Computed values

rev-vdW-DF2 run on GeO (space group Cmce) finished: volume = 15.1 Å³ per atom
LDA run on rock-salt InP (space group Fm-3m), -1.5% biaxial strain in the (001) plane finished: volume = 19.4 Å³ per atom [measured: unstrained InP (F-43m): volume = 25.27 Å³/atom (diffraction)]
r²SCAN run on CoSnF6 (space group I4/m), antiferromagnetic order between adjacent (001) planes finished: volume = 15.0 Å³ per atom [measured: CoSnF6 (R-3): volume = 13.65 Å³/atom (diffraction)]
HSE06 run on TiZnAl (space group P63/mmc) finished: volume = 15.4 Å³ per atom
PBEsol run on KIn2TiCl6 (space group R3) finished: volume = 28.8 Å³ per atom
PET-OMat-S (machine-learned potential) run on stannite Cu2CdSnS4 (space group I-42m) finished: volume = 21.7 Å³ per atom
r²SCAN run on Sr2CaZr3O9 (space group Pm) finished: volume = 13.6 Å³ per atom
GFN1-xTB (tight binding) run on InGa3Al4N2P6 (space group Cm) finished: volume = 20.3 Å³ per atom
HSE06 run on ZnTl3AsSe4 (space group P1), (001) biaxial strain, ε = +0.5% finished: volume = 29.6 Å³ per atom
HSE12s run on Cu4AgSn (space group C2) finished: volume = 14.8 Å³ per atom
rVV10 run on HfZrTi2S4Se4 (space group C2/m), 3 GPa finished: volume = 21.2 Å³ per atom
r²SCAN run on Sc2HfNiCu2Al3 (space group Amm2), (001) biaxial strain, ε = +1.2% finished: volume = 16.3 Å³ per atom
EAM (force field) run on Mg2Cu (space group P-3m1) finished: volume = 19.3 Å³ per atom [measured: Mg2Cu (Fddd): volume = 18.22 Å³/atom (diffraction)]
r²SCAN run on BeTe (space group P42/mnm) finished: volume = 23.8 Å³ per atom
PBEsol run on Ti3Ni4 (space group I4/mmm) finished: volume = 12.6 Å³ per atom [measured: Ti3Ni4 (R-3): volume = 13.23 Å³/atom (diffraction)]
MEAM (force field) run on Fe2CoMn3 (space group P2/m), 4 GPa finished: volume = 11.6 Å³ per atom